r2SCAN meta-GGA run on Ti2ThO6 (#12) finished: net magnetic moment = 0.00 μB per atom
rev-vdW-DF2 run on PtPdS2 (#47) finished: formation energy = -0.41 eV per atom
HSE06 hybrid DFT run on MgAc2Se4 (#62) finished: computed band gap = 3.52 eV
HSE06 hybrid DFT run on GaLiS2 (#122) finished: computed band gap = 4.26 eV [experimental value: GaLiS2 (orthorhombic Pna21): band gap 4.15 eV (single crystal, optical absorption)]